DFT results

Within DFT-HSE06, ZrMn2 [Fd-3m] is found to have a calculated band gap of 0.00 eV. As measured, TaS2 (2s, P63/mmc) at ambient pressure has a density of 6.93 g/cm³ (x-ray). As measured, TaS2 (3-layer polytype, R3m) at ambient pressure has a = 3.32, c = 17.94 Å (powder X-ray diffraction). Within r²SCAN+D3(BJ), rhombohedral TaS2 (tantalum disulfide) [#160] (P = 6 GPa) is found to have a lattice constant a of 3.266 Å, a lattice constant c of 17.20 Å, a density of 7.681 g/cm³, a mean distance to the nearest neighbour of 2.442 Å and a mean distance from the S site to its 3 nearest neighbours of 2.443 Å. As measured, NbO2 (I41/a) has a volume of 11.69 Å³/atom (diffraction). Within DFT-HSE06, alpha-niobium dioxide is found to have a volume of 11.6 Å³ per atom. Within DFT-HSE06, rhombohedral Ba2ScBiO6 [#148] is found to have a calculated smallest direct gap of 3.661 eV. Within DFT-HSE06, tetragonal Ca3Ag2Sn [#123] is found to have a calculated band gap of 0.00 eV. Within DFT-r2SCAN, orthorhombic Mg4PdRh [#65] is found to have a density of 4.888 g/cm³, a mean distance to the nearest neighbour of 2.684 Å, a lattice constant a of 4.452 Å, a lattice constant b of 10.52 Å, a lattice constant c of 4.446 Å and a mean distance from the Pd site to its 8 nearest neighbours of 2.687 Å. triclinic ScBiS3 [#2] was studied in DFT-r2SCAN, where its calculated band gap equals 1.74 eV. orthorhombic Fe3Ir13 [#38] was studied in DFT (LDA), where its density of states within about 0.4 eV of the Fermi level equals 1.127 states/eV per atom, its spin polarisation near the Fermi level equals -0.12 % and its largest spin moment on one atom equals 2.017 μB. hexagonal Co7Pd [#187] was studied in DFT-PBEsol, where its density of states within about 0.2 eV of the Fermi level equals 0.829 states/eV per atom, its spin polarisation near the Fermi level equals -63.13 % and its largest spin moment on one atom equals 1.648 μB. cubic ordered V3Sn0.5Ge0.5 [#200] was studied in DFT-HSE06, where its calculated band gap equals 0.00 eV. orthorhombic Ge4SPoTe2 [#42] ((001)-plane biaxial strain: +2.4%) was studied in PET-MAD-S 1.6 (machine-learned potential), where its volume equals 28.1 Å³ per atom. CrCu3 [I4/mmm] was studied in DFT-PBEsol (remark: not the ground state), where its volume equals 12.1 Å³ per atom. Within PBEsol+SOC, orthorhombic FePtO3 [#65] is found to have a density of states within about 0.2 eV of the Fermi level of 0.603 states/eV per atom, a largest spin moment on one atom of 3.691 μB and a largest orbital moment on one atom, in size of 0.116 μB. Within HISS, VFe5Al2 [R-3m] (remark: doubtful: the run may have ended in a false, metastable or unconverged electronic or spin state) is found to have a density of states within about 0.2 eV of the Fermi level of 0.440 states/eV per atom, a spin polarisation near the Fermi level of -14.40 % and a largest spin moment on one atom of 3.242 μB. Sr2PtLi [R3m] was studied in DFT-PBEsol, where its volume equals 31.4 Å³ per atom. orthorhombic CH4N2Se [#26] (shear strain of +5.4% between the [100] and [001] directions) was studied in rVV10, where its mean electron effective mass equals 2.24 electron masses.